Calculated properties

compound  symmetry  system  functional  remark  result  experimental value
LiVN2  I-42d  Sn substituting for V, 1 in 10  TASK  -  net μ_spin per cell 1 μB; maximum site-projected spin moment 0.076 μB  -
Mg4SnTe5  Imm2  -  PET-OMat-S (machine-learned potential)  -  ΔE_f -0.70 eV atom⁻¹  -
(1 0 0)-oriented Ca2 O8 Zr3 surface  C2/m, monoclinic  5.2 Å thick  SG4  -  calculated minimum direct band gap 3.501 eV  -
C4 Ta3 Ti1  R-3m, rhombohedral  -  DFT-PBEsol  -  DOS within ~0.2 eV of E_F 0.298 states/eV per atom  -
gallium-III  -  -  DFT-r2SCAN  -  volume 17.8 Å^3/atom  Ga (Cmcm): volume 18.68 Å³/atom (257 K, diffraction)
(1 0 0)-oriented Ru5 Ta2 V1 surface  Pbam, orthorhombic  8.0 Å thick  BEEF-vdW  doubtful: it includes the strain energy of another functional's geometry  E_surf 2.97 J m-2  -
Zr2Ru3In  P4/mmm  -  HISS  -  DOS within ~0.4 eV of E_F 0.277 states/eV per atom  -
(1 1 0)-oriented Co1 Hf1 Rh1 Sc1 surface  F-43m, cubic  4.5 Å thick  DFT-PBEsol  -  net spin moment 0.00 Bohr magnetons per atom  -
Bi1 In2 Mg1  P4/mmm, tetragonal  neutral carbon at an interstitial site, relative to the pure elements, supercell of 32 atoms  MACE-MPA-0 (machine-learned potential)  doubtful: it relaxed to a cell whose proportions differ from the given one's by over 8%  E_form 3.34 eV  -
BaCdOS  P63mc  -  DFT-PBEsol  -  volume 23.1 Å^3/atom  -
PtNiS4  P2/m  -  DFT (LDA)  doubtful: it includes the strain energy of another functional's geometry  ΔE_f -0.47 eV atom⁻¹  -
silver antimony telluride (AgSbTe2)  I41/amd, tetragonal  lead dopant on an antimony site, sublattice concentration 1/8  DFT-r2SCAN  doubtful  substitution energy E_sub -0.75 eV  -
tantalum disilicide (TaSi2)  P3112, trigonal  molybdenum dopant on a silicon site, sublattice concentration 1/18  DFT-r2SCAN  -  substitution energy E_sub 2.26 eV  -
KTi2F7  Cmmm  neutral Ti interstitial, 30-atom cell, from the pure elements  vdW-DF2  doubtful: it includes the strain energy of another functional's geometry  E_form 2.21 eV  -
ordered Al0.75Ga0.25P0.25As0.5Sb0.25  P1, triclinic  -  SCAN  doubtful: it includes the strain energy of another functional's geometry  ΔE_f -0.46 eV atom⁻¹  -
zirconium monofluoride (ZrF)  P42/mmc, tetragonal  -  DFT-r2SCAN  -  lattice parameter a 3.762 Å; unit-cell parameter c 4.585 Å; theoretical density 5.643 g/cm³; average nearest-neighbour interatomic distance 2.203 Å; average distance between F and its 4 nearest neighbours 2.203 Å  -
(0 1 0)-oriented Ga5 Ni1 Pd1 Sr1 surface  Imm2, orthorhombic  10.7 Å thick  DFT-HSE06  -  work function φ 3.84 eV  -
Cu1 Nb1 Ru1  I4mm, tetragonal  tantalum dopant on a niobium site, sublattice concentration 1/9  r2SCAN+SOC  -  DOS within ~0.4 eV of E_F 0.613 states/eV per atom  -
(0 1 0)-oriented ordered Ga0.75Al0.25As0.5Sb0.5 surface  Cm, monoclinic  4.2 Å thick  DFT-r2SCAN  -  E_vac − E_VBM 5.36 eV  -
(0 1 0)-oriented B4 Mn1 Nb1 Ta1 surface  Imm2, orthorhombic  4.8 Å thick  DFT-PBEsol  -  average nearest-neighbour interatomic distance 1.977 Å; film thickness measured between the outermost atomic centers 3.218 Å; smallest interatomic separation 1.745 Å  -
graţianite (MnBi2S4)  -  neutral bismuth-site vacancy (7-fold site), 28-atom host supercell  MS1  not the ground state  net μ_spin per cell 17 μB; maximum site-projected spin moment 4.407 μB  -
F5 Sn1 W1  C2/c, monoclinic  -  DFT-PBEsol  -  calculated VBM–CBM gap 0.00 eV  -
Mo1 Ti1 V2  Fm-3m, cubic  -  PET-MAD-S 1.6 (machine-learned potential)  -  compression modulus 154 GPa  -
(10-10)-oriented Bi1 Na3 Sb2 Sr3 surface  P-62m, hexagonal  14.2 Å thick  DFT-r2SCAN  -  E_surf 0.66 J m-2  -
silver selenide (Ag2Se)  Pnma, orthorhombic  (1 0 0) surface plane, 10.5 Å thick  HISS  doubtful: the cells may differ in a second way, such as a distortion that only some of them made, so their differences needn't come from the stated change  CBM depth below vacuum 4.69 eV  -
Al3 V2  P4/m, tetragonal  indium dopant on an aluminum site (next to 6 Al and 6 V), sublattice concentration 1/18  DFT (LDA)  doubtful: it includes the strain energy of another functional's geometry  substitution energy E_sub 1.04 eV  -
BaIr2In9  P6/mmm  Co substituting for Ir, 1 in 4  DFT-HSE06  -  DOS within ~0.4 eV of E_F 0.186 states/eV per atom  -
wolframite-type InVO4  P2/c  Rh substituting for In, 1 in 4  DFT-PBEsol  -  substitution energy E_sub 2.63 eV  -
FeIn2Se4  I-4  -  BEEF-vdW  -  maximum site-projected spin moment 3.274 μB  -
MnPdTe  R3m  -  HSE12s  -  maximum site-projected spin moment 4.617 μB  -
(1 1 0)-oriented Heusler HfNi2Al surface  Fm-3m, cubic  10.6 Å thick  DFT-PBEsol  -  DOS within ~0.2 eV of E_F 0.615 states/eV per atom  -
ordered Ru3Al2Si0.5Ge0.5  C2/m, monoclinic  -  DFT-PBEsol  -  calculated VBM–CBM gap 0.00 eV  -